According to r²SCAN shifted to the HSE06 gap, EuGdCuO4 (space group I4mm, No. 107) has an ordinary index no at 589 nm (E ⊥ c) of 2.56 and a refractive index nc at 589 nm of 2.07.
According to r²SCAN shifted to the HSE06 gap, BiOF (space group R-3m, No. 166) has an ordinary index no at 589 nm (E ⊥ c) of 2.17 and a refractive index nc at 589 nm of 2.12. Experimentally, BiOF (zavaritskite, P4/nmm) has a refractive index of 2.213 (at 589 nm, in the basal plane) and a refractive index of 2.213 (at 589 nm).
According to r²SCAN shifted to the HSE06 gap, Y2W2O7(TeO3)2 (space group P-1, No. 2) has a principal refractive index at 589 nm (48° from a) of 2.13, a refractive index at 589 nm at 45° to the c axis of 2.17 and a principal refractive index at 589 nm (42° from a) of 2.22.
At the r²SCAN+rVV10 shifted to the HSE06 gap level, Cs2O (space group P-3m1) shows an ordinary index no at 589 nm (E ⊥ c) of 2.15 and a refractive index nc at 589 nm of 2.16.
At the r²SCAN+U+rVV10 shifted to the HSE06 gap level, TiIBr (space group Pmn21, No. 31) shows a na(589 nm) of 2.22, a refractive index n along [010] at λ = 589 nm of 2.16 and a refractive index nc at 589 nm of 2.07.
According to r²SCAN+rVV10 shifted to the HSE06 gap, CuAsO2 (space group P-1, No. 2) has a principal refractive index at 589 nm (24° from a) of 2.20, a refractive index at 589 nm at 39° to the c axis of 2.29 and a refractive index n at 7° from [010] (λ = 589 nm) of 2.62.
At the r²SCAN+rVV10 shifted to the HSE06 gap level, Cu2(OH)3Cl (space group P21/m) shows a refractive index at 589 nm at 19° to the c axis of 1.80, a principal refractive index at 589 nm (22° from a) of 1.86 and a refractive index n along [010] at λ = 589 nm of 1.89. As measured, it has a refractive index of 1.8 (at 589 nm, middle principal value).
At the r²SCAN shifted to the HSE06 gap level, NaAgHfF6 (space group P-31c, No. 163) shows an ordinary index no at 589 nm (E ⊥ c) of 1.50 and a refractive index nc at 589 nm of 1.48.
According to r²SCAN+rVV10 shifted to the HSE06 gap, TcI2Cl2 (space group Immm, No. 71) has a na(589 nm) of 4.03, a refractive index n along [010] at λ = 589 nm of 3.11 and a refractive index nc at 589 nm of 3.52.
At the r²SCAN shifted to the HSE06 gap level, PrBi2O4I (space group P4/mmm) shows an ordinary index no at 589 nm (E ⊥ c) of 2.67 and a refractive index nc at 589 nm of 2.46.
At the r²SCAN shifted to the HSE06 gap level, YGaO3 (space group C2/c, No. 15) shows a principal refractive index at 589 nm (4° from a) of 1.84, a refractive index n along [010] at λ = 589 nm of 1.85 and a n (λ = 589 nm, E nearly ⊥ ab) of 1.89.
At the r²SCAN shifted to the HSE06 gap level, SrMgB12 (space group P4/mmm) shows an ordinary index no at 589 nm (E ⊥ c) of 3.06 and a refractive index nc at 589 nm of 3.05.